Simulation summary

formula  symmetry  case  experiment  theory  remark  result
Au  Fm-3m  (111) surface, 14.1 Å film  work function = 5.31 eV ((111) face)  PBE+D3  -  work function 5.2 eV
LaIn2Ga4  Cmm2  -  -  DFT (LDA)  doubtful: it includes the strain energy of another functional's geometry  formation energy -0.3 eV per atom